{"compound": "NbVC", "space_group": "P3m1", "method": "MACE-MPA-0 (machine-learned potential)", "volume [Å³ per atom]": 12.6}
{"compound": "monoclinic Bi3SbPO4Cl", "space_group": "Cm, no. 8", "system": "under biaxial strain of +2.4% in the (001) plane", "method": "GGA-PBE", "lattice constant a [Å]": 12.98, "lattice constant b [Å]": 3.947, "lattice constant c [Å]": 7.903, "density [g/cm³]": 7.371, "mean distance to the nearest neighbour [Å]": 2.346, "shortest distance from Bi to its first shell of neighbours [Å]": 2.155}
{"compound": "monoclinic Cs3Bi2", "space_group": "C2/c, no. 15", "method": "SevenNet-0 (machine-learned potential)", "volume [Å³ per atom]": 54.4, "experiment": "volume = 50.91 Å³/atom (293 K, diffraction)"}
{"compound": "Bi2Sb4Se6Te3", "system": "sheet", "method": "PBE0@PBE", "calculated band gap [eV]": 1.70}
{"compound": "cubic AgInCr4Se8", "space_group": "F-43m, no. 216", "method": "GGA-PBEsol", "volume [Å³ per atom]": 21.5}
{"compound": "hexagonal NbMoCo6", "space_group": "P-6m2, no. 187", "method": "MACE-MPA-0 (machine-learned potential)", "volume [Å³ per atom]": 11.9}
{"compound": "trigonal HfVS4", "space_group": "P-3m1, no. 164", "system": "-3.6% biaxial strain parallel to (0001), zero out-of-plane strain", "method": "rev-vdW-DF2", "remark": "doubtful", "density of states within about 0.2 eV of the Fermi level [states/eV per atom]": 0.327, "largest spin moment on one atom [μB]": 0.829, "energy relative to the unstrained cell [meV/atom]": 28.40}
{"compound": "InAlN2", "space_group": "I-42d", "method": "PET-OMAD-S (machine-learned potential)", "energy relative to the P3m1 structure [meV/atom]": -86.05}
{"compound": "trigonal Ga5AlN6", "space_group": "P31m, no. 157", "system": "+2% [11-20] uniaxial strain", "method": "GFN1-xTB (tight binding)", "energy relative to the unstrained cell [meV/atom]": 2.310, "uniaxial stress, positive in tension [GPa]": 2.873}
{"compound": "orthorhombic In7AlAs8", "space_group": "Pmm2, no. 25", "method": "PET-OMAD-S (machine-learned potential)", "formation energy [eV per atom]": -0.22}
{"compound": "orthorhombic Hf3ZrO8", "space_group": "Amm2, no. 38", "method": "SCAN", "calculated band gap [eV]": 4.93}
{"compound": "trigonal Ge5Si3", "space_group": "P3m1, no. 156", "system": "-1.2% [0001] uniaxial strain", "method": "HSE", "calculated smallest direct gap [eV]": 0.894}
{"compound": "rhombohedral TiNb3WC5", "space_group": "R3m, no. 160", "method": "PET-MAD-S 1.6 (machine-learned potential)", "formation energy [eV per atom]": -0.60}
{"compound": "hexagonal TiS", "space_group": "P63/mmc, no. 194", "method": "RPBE", "density of states within about 0.2 eV of the Fermi level [states/eV per atom]": 0.571}
{"compound": "trigonal AlNO4", "space_group": "P3221, no. 154", "method": "MACE-MPA-0 (machine-learned potential)", "formation energy [eV per atom]": -1.11}
{"compound": "tetragonal Ba2AuGaF8", "space_group": "P4mm, no. 99", "method": "PBE+D3(BJ)", "formation energy [eV per atom]": -2.63}